Simulation summary

With DFT (PBEsol), we obtain for Al₇P₄As₂Sb (Cm) a mean distance between the aluminum site and the 4 closest atoms of 2.439 angstrom.
With DFT (PBE), we obtain for tetragonal molybdenum digermanide a volume per atom of 15.4 Å³/atom. Experiment gives MoGe2 (Pnma) a volume of 15.65 Å³/atom (diffraction).
With DFT-LDA, we obtain for AlCu₂Ir (R3m) (in the AgCu₂Al lattice) a density of states within about 0.2 eV of the Fermi energy of 0.510 states/eV per atom.
Calculations on Ga₂NP (P3m1) with DFT (PBEsol) yield a density of states within about 0.2 eV of the Fermi energy of 0.088 states/eV per atom.
With SevenNet-l3i5 (machine-learned potential), we obtain for Zn₃TeO₆ (zinc orthotellurate) (R3) ((0001) plane strained biaxially by -3.6%) a volume per atom of 10.8 Å³/atom. As measured, unstrained Zn3TeO6 (C2/c) has a volume of 11.32 Å³/atom (293 K, diffraction).
With PBE+U, we obtain for Eu4HfAl15 (R-3m) a unit-cell edge length a of 6.182 angstrom and a c-axis length of 36.44 angstrom.
With CHGNet 0.3.0 (machine-learned potential), we obtain for half-Heusler MgNiBi (F-43m) (at 2 GPa) a volume per atom of 19.9 Å³/atom.
With PET-OMat-S (machine-learned potential), we obtain for hexagonal diamond silicon a volume per atom of 20.4 Å³/atom. In experiments on Si (Fd-3m), the volume is 20.02 Å³/atom (298 K, diffraction).